Calculated properties

Task: estimate the r²SCAN result for monoclinic BaMg₂In₂N₄ (space group C2/m).
Answer: volume 15.3 Å³/atom

Q: What does r²SCAN give for tetragonal Ni₄Pd₅Cu (space group P4/mmm)?
A: The volume is 12.9 Å³/atom.

Q: What does r²SCAN give for orthorhombic CsKSe (space group Pnma)?
A: The volume is 38.8 Å³/atom.

Q: What does r²SCAN give for triclinic Sc₂Ta₂N (space group P1̄)?
A: The volume is 16.8 Å³/atom.

Task: estimate the r²SCAN result for monoclinic Hf₂Sn₄Nb₂O₁₃ (space group C2).
Answer: volume 14.5 Å³/atom

Task: estimate the r²SCAN+rVV10 result for monoclinic La₂FeTe₄ (space group P2₁/m).
Answer: volume 29.2 Å³/atom

Q: What does r²SCAN give for monoclinic CuGa₃O₆ (space group Cm)?
A: The volume is 10.4 Å³/atom.

Q: What does r²SCAN give for hexagonal Cu₃NbO₄ (space group P6₃)?
A: The volume is 15.5 Å³/atom.

Task: estimate the r²SCAN result for monoclinic Ca₅CAs₂ (space group P2₁).
Answer: volume 25.6 Å³/atom

Task: estimate the r²SCAN result for monoclinic LaYMo₂N₆ (space group C2/c).
Answer: volume 15.2 Å³/atom

Task: estimate the r²SCAN+U result for monoclinic NaMn(SO₄)₂ (space group C2/m).
Answer: volume 12.2 Å³/atom

Q: What does r²SCAN give for tetragonal NaPdZn (space group P4/mmm)?
A: The volume is 21.2 Å³/atom.

Q: What does r²SCAN give for trigonal Cu₂ZnGe₂ (space group P3̄m1)?
A: The volume is 15.3 Å³/atom.

Task: estimate the r²SCAN result for orthorhombic MgIn₂SiN₄ (space group Pna2₁).
Answer: volume 12.9 Å³/atom

Task: estimate the r²SCAN+rVV10 result for Hg3Cd4Te6I2 (space group Cm).
Answer: volume 35.6 Å³/atom

Q: What does r²SCAN give for TiSn2 (space group I4/mcm)?
A: The volume is 23.3 Å³/atom.

Q: What does r²SCAN+rVV10 give for ScGeF7 (space group Imma)?
A: The volume is 13.9 Å³/atom.

Q: What does r²SCAN give for tetragonal SrCu₂RhN₃ (space group P4/nmm)?
A: The volume is 16.4 Å³/atom.

Task: estimate the r²SCANh result for orthorhombic BaHfSe₃ (space group Pnma).
Answer: volume 27.6 Å³/atom

Q: What does r²SCAN give for orthorhombic Fe₇Co₂Be₃ (space group Immm)?
A: The volume is 10.6 Å³/atom.

Task: estimate the r²SCAN+rVV10 result for monoclinic Ba₂SmMgN₃ (space group P2₁).
Answer: volume 19.3 Å³/atom

Q: What does r²SCAN+rVV10 give for 1T-VS₂?
A: The volume is 17.6 Å³/atom.

Q: What does r²SCAN give for EuGe2-type SrGe₂?
A: The volume is 25.4 Å³/atom.
Experimentally, it has a volume of 25.11 Å³/atom (diffraction).

Q: What does r²SCAN+rVV10 give for trigonal AuSbTeSe (space group P3m1)?
A: The volume is 28.1 Å³/atom.